DFT results

Formula & Symmetry & Case & expt. & Theory & Calculated band gap [eV] \\
\hline
beta-MoB & Cmcm & (001) surface, 10.7 Å film & bulk MoB (β, Cmcm): band gap = 0 eV (metallic, no gap) & r2SCAN+rVV10 & 0.00 \\
(100) ordered In₀.₅Ga₀.₅S surface & Pmn2₁ & film 5.7 angstroms in thickness & - & HSE06@PBE & 1.66 \\
(110) chalcopyrite zinc tin arsenide surface & - & film 8.3 angstroms in thickness & bulk ZnSnAs2 (I-42d): band gap = 0.59 eV (single crystal) & DFT (PBEsol) & 0.41 \\
(112̄0) ordered Ga₀.₅Al₀.₅N surface & P3m1 & film 6.2 angstroms in thickness & - & HSE06@PBE & 3.61 \\
ordered Sn₀.₅Si₀.₅O₂ & C222₁ & - & - & DFT (r2SCAN) & 3.72 \\
ordered Sn₀.₂₅Si₀.₂₅Ge₀.₅ & I4̄2d & - & - & HSE06@PBE & 0.97 \\
(001) Pt2Mo-type MoNi₂ surface & - & film 3.8 angstroms in thickness & - & DFT (PBEsol) & 0.00 \\
(112̄0) BeCdSSe surface & R3m & film 3.9 angstroms in thickness & - & PBE0@PBE & 4.50 \\
(100) ordered Ga₀.₈Al₀.₂P surface & Imm2 & film 5.8 angstroms in thickness & - & revPBE & 0.58 \\
MoFe & Cmme & (010) surface, 8.3 Å film & - & DFT (PBE) & 0.00 \\
(001) monoclinic silver(I) carbonate surface & - & film 4.9 angstroms in thickness & bulk Ag2CO3 (monoclinic, P21/m): band gap = 2.5 eV & DFT (r2SCAN) & 1.80 \\
In2GaB3N6 & P-6 & - & - & rev-vdW-DF2 & 1.80 \\